DFT results

NbMoN2 (P-3m1) (biaxial ε_∥ = -1.5%, (0001) plane) was studied in PBEsol, where its calculated band gap equals 0.00 eV.
In the lab, Mg (P63/mmc) shows a = 3.209, c = 5.211 Å (hcp, 298 K) and a density of 1.74 g/cm³ (cast). hcp Mg was studied in PBEsol, where its lattice constant a equals 3.180 Å, its lattice constant c equals 5.138 Å, its density equals 1.794 g/cm³, its mean distance to the nearest neighbour equals 3.158 Å, its shortest distance from Mg to its first shell of neighbours equals 3.158 Å and its longest distance from Mg to its first shell of neighbours equals 3.180 Å.
IrCuAl6 (P-6m2) (pressure: 1.5 GPa) was studied in PBE, where its volume equals 15.4 Å³/atom.
In experiments on ZnWO4 (P2/c), a = 4.699, b = 5.729, c = 4.937 Å (single crystal, 293 K, single-crystal X-ray diffraction, on the paper's own axes) and the density is 7.8 g/cm³ (experimental density). Within rVV10, monoclinic ZnWO4 is found to have a lattice constant a of 4.724 Å, a lattice constant b of 5.812 Å, a lattice constant c of 4.984 Å, a density of 7.603 g/cm³, a mean distance to the nearest neighbour of 1.891 Å and a β of the conventional cell of 90.53 °.
Nb3Mo3RhAl (Pmm2) was studied in PET-OMat-S (machine-learned potential), where its formation energy equals -0.20 eV/atom.
Heusler TiFe2Sn (Fm-3m) (+0.5% biaxial strain in the (001) plane) was studied in CHGNet 0.3.0 (machine-learned potential), where its energy relative to the unstrained cell equals 0.196 meV/atom and its mean in-plane stress, positive in tension equals 0.273 GPa.
ordered NiPS1.5Se1.5 (R3) was studied in LDA, where its calculated smallest direct gap equals 0.282 eV.
Experiment gives BaSrTi2O6 (alloy, Pm-3m) a smallest direct gap of 3.96 eV (film, optical transmittance). BaSrTi2O6 (Fm-3m) was studied in GW (G₀W₀@PBE), where its calculated smallest direct gap equals 3.350 eV.
Within PBEsol, Ag2CuSn (P3m1) (pressure: 5 GPa) is found to have a density of states within about 0.2 eV of the Fermi level of 0.330 states/eV per atom.
Hf2Zr2SnS10 (R-3m) was studied in MACE-MPA-0 (machine-learned potential), where its elastic constant C44 equals 22.94 GPa.
Within SevenNet-l3i5 (machine-learned potential), IrRhCo2 (P3m1) is found to have a bulk modulus of 275 GPa.
In experiments on Au (Fm-3m), the density is 19.3 g/cm³ (fc cubic, 293 K) and a = 4.078 Å (fcc, 298 K). Within PBEsol, face-centered cubic Au is found to have a density of 19.29 g/cm³, a mean distance to the nearest neighbour of 2.883 Å, a lattice constant a of 4.078 Å and a mean distance from the Au site to its 12 nearest neighbours of 2.883 Å.
CrRu3Si4 (R3) was studied in PET-OMat-S (machine-learned potential), where its elastic constant C44 equals 73.07 GPa.
Within PBEsol, TaW2Mo (P2/m) (+2% uniaxial strain along [010], other dimensions held) is found to have a calculated band gap of 0.00 eV.
Experiment gives GaN (F-43m) a highest zone-centre phonon of 552 cm⁻¹. cubic GaN was studied in PBE (remark: without LO-TO splitting), where its highest zone-center phonon frequency equals 518 cm-1.
Within rigid-ion Morse (force field), rutile GeO2 (biaxial ε_∥ = -3%, (001) plane) is found to have an energy relative to the unstrained cell of 29.36 meV/atom and a mean in-plane stress, positive in tension of -17.58 GPa.
Within SevenNet-0+D3(BJ) (machine-learned potential), ilmenite-type MgSnO3 (biaxial ε_∥ = -1%, (0001) plane) is found to have a volume of 11.3 Å³/atom.
Experiment gives ZrTiO4 (alloy, Pbcn) a band gap of 3.65 eV (diffuse reflectance at room temperature). ZrTiO4 (I-4m2) was studied in TASK, where its calculated band gap equals 3.07 eV.
CSi3 (Pm) was studied in PBEsol, where its lowest optical phonon at the zone centre (negative if imaginary) equals 106.8 cm⁻¹.
Within MACE-MPA-0 (machine-learned potential), CaMgAsI (Pmm2) (biaxial ε_∥ = +1.5%, (001) plane) is found to have an energy relative to the unstrained cell of 1.575 meV/atom and a mean in-plane stress, positive in tension of 0.446 GPa.
Within PBE0@PBE, BaGa2O4 (Cc) (keeping the PbGa2O4 lattice) is found to have a calculated band gap of 5.50 eV.
Sr3CrN3 (P63/m) (pressure: 10 GPa) was studied in vdW-DF-cx, where its density of states within about 0.4 eV of the Fermi level equals 0.304 states/eV per atom.
Within PET-OMAD-S (machine-learned potential), ordered Sc0.5Ga0.5N (R-3m) is found to have an elastic constant C44 of 77.65 GPa.
Within PET-OMat-S (machine-learned potential), a freestanding sheet of PbCl2 (both in-plane lattice constants changed by +1.5%) (remark: without LO-TO splitting) is found to have a highest zone-center phonon frequency of 166 cm-1.
Within PBE, YGaAlN3 (Imm2) (on the lattice of InGaAlN3) is found to have a hole mass (harmonic mean over directions) of 0.584 m_e.
TaW (Cmmm) was studied in PBE, where its transverse speed of sound in a polycrystal equals 2.026 km/s and its elastic Debye temperature equals 264.1 K.
Within SCAN, TiMo2ReS8 (P-6m2) (remark: doubtful) is found to have a density of states within about 0.4 eV of the Fermi level of 0.272 states/eV per atom.
RuFe2Co (P4/mmm) was studied in SevenNet-0 (machine-learned potential) (remark: doubtful: it relaxed to a cell whose proportions differ from the given one's by over 8%), where its elastic constant C44 equals 67.72 GPa and its Poisson's ratio (Hill average) equals 0.394.
Within PBE+D3(BJ), W2Mo2SSe7 (Cm) is found to have a volume of 19.5 Å³/atom.
Within SCAN, K2SbNbO6 (P4/mmm) is found to have a calculated smallest direct gap of 1.815 eV.
Ga5AlN3Sb3 (P3m1) was studied in PBE, where its formation energy equals -0.10 eV/atom.
InAl2As3 (P3m1) was studied in PBEsol, where its lattice constant a equals 4.111 Å, its lattice constant c equals 10.08 Å, its density equals 4.428 g/cm³ and its mean distance to the nearest neighbour equals 2.482 Å.